When CaMgGe2O6 [R-3] is calculated with GGA-PBEsol (remark: without LO-TO splitting), the top zone-centre optical mode is 641 cm-1.
Measurements on unstrained CdTe (F-43m) find a hole mass of 0.72 mₑ (of the heavy hole). When sphalerite-type cadmium telluride (+0.5% (001) biaxial strain) is calculated with GGA-PBE, the directional harmonic mean hole mass ⟨1/mh*⟩⁻¹ is 0.137 m_e, the strain-induced change in total energy is 0.157 meV atom⁻¹ and the average in-plane stress (tensile positive) is 0.191 GPa.
Experimentally, Mg2Ge (Fm-3m) has a bulk modulus of 54.6 GPa (Voigt average from measured stiffnesses). When cubic magnesium germanide is calculated with GGA-PBEsol, the K0 is 53 GPa.
When Al2IrRh [P4/mmm, tetragonal] is calculated with r²SCAN, the electron-phonon resistivity at 300 K is 5.5 uOhm cm.